Calculated properties

| Crystal | Space group | lab value | Theory | Result |
|---|---|---|---|---|
| α-AgVO3 | No. 15 | volume = 14.08 Å³/atom (diffraction) | DFT-r2SCAN | volume 14.4 Å³ per atom |
| ZrSiO4 | No. 141 | bulk modulus = 229.3 GPa (single crystal, 295 K, Voigt-Reuss-Hill average of measured adiabatic elastic constants) | DFT-PBE | bulk modulus 204 GPa |